DFT results

## olivine-type LiScSiO₄
r2SCAN meta-GGA results
ε∞ (r2SCAN): 3.24

## ZrSe₃ in P2₁/m
r2SCAN meta-GGA results
ε∞ (r2SCAN): 9.30

## MoTeSe in P-3m1
r2SCAN meta-GGA results
ε∞ (r2SCAN): 14.41

## Ba(SCN)Cl in P2₁/m
r2SCAN meta-GGA results
ε∞ (r2SCAN): 3.22

## beta-CaAlF₅
r2SCAN meta-GGA results
ε∞ (r2SCAN): 1.97

## ErCuW2O8 in P2/c
r2SCAN meta-GGA results
ε∞ (r2SCAN): 6.33

## Tl₂GeTeO₆ in R3
r2SCAN meta-GGA results
ε∞ (r2SCAN): 4.28

## Ca3GeO in Pnma
r2SCAN meta-GGA results
ε∞ (r2SCAN): 12.95

## KCu₂NbSe₄ in Ama2
r2SCAN meta-GGA results
ε∞ (r2SCAN): 5.66

## Mg₂CdTeSe₂ in Cmc2₁
r2SCAN meta-GGA results
ε∞ (r2SCAN): 5.16

## Li₂SnTeO₆ in Pnn2
r2SCAN meta-GGA results
ε∞ (r2SCAN): 3.47

## BaAg₂O₂ in I4₁/amd
r2SCAN meta-GGA results
ε∞ (r2SCAN): 5.39

## β-Mg₂V₂O₇
r2SCAN meta-GGA results
ε∞ (r2SCAN): 3.76

## tetragonal AgInSe₂
r2SCAN meta-GGA results
ε∞ (r2SCAN): 8.46
lab value: electronic permittivity = 7.2 (chalcopyrite)

## CaY₂S₄ in Pnma
r2SCAN meta-GGA results
ε∞ (r2SCAN): 5.54

## GaAl₃O₆ in P1̄
r2SCAN meta-GGA results
ε∞ (r2SCAN): 3.15

## Li₃HoP₂ in P3̄m1
r2SCAN meta-GGA results
ε∞ (r2SCAN): 10.02

## Tl₃AgTe₂ in P2₁/c
r2SCAN meta-GGA results
ε∞ (r2SCAN): 15.65

## monoclinic Rb₂KYF₆
r2SCAN meta-GGA results
ε∞ (r2SCAN): 2.00

## Ag₂HgSe₂ in P2₁/c
r2SCAN meta-GGA results
ε∞ (r2SCAN): 11.06

## monoclinic RbTaO3 in C2/m
r2SCAN meta-GGA results
ε∞ (r2SCAN): 3.47

## Ag2SiP2 in I-42d
r2SCAN meta-GGA results
ε∞ (r2SCAN): 16.17

## SrMg₂N₂ in P3̄m1
r2SCAN meta-GGA results
ε∞ (r2SCAN): 5.35

## BePbP₂ in I4̄2d
r2SCAN meta-GGA results
ε∞ (r2SCAN): 13.78

## GeSe₁₅O₃₂ in Cm
r2SCAN meta-GGA results
ε∞ (r2SCAN): 3.87

## CuAlSeS in Cc
r2SCAN meta-GGA results
ε∞ (r2SCAN): 6.38

## ilmenite-type ZnGeO₃ in R3̄
r2SCAN meta-GGA results
ε∞ (r2SCAN): 4.01

## Ca₇PbTi₁₆O₄₀ in Fmm2
r2SCAN meta-GGA results
ε∞ (r2SCAN): 4.08

## Ga₂SiTe in I4̄2d
r2SCAN meta-GGA results
ε∞ (r2SCAN): 12.21

## Cd₄BeTe₅ in I4̄
r2SCAN meta-GGA results
ε∞ (r2SCAN): 7.49

## Cu₄Al₃Sb(SO₄)₈ in C2/m
r2SCAN meta-GGA results
ε∞ (r2SCAN): 2.77

## cristobalite-type BPO4 in I-4
r2SCAN meta-GGA results
ε∞ (r2SCAN): 2.53
lab value: electronic permittivity = 2.7 (tetragonal I-4, single crystal, in the basal plane, 300 K, FTIR reflectivity)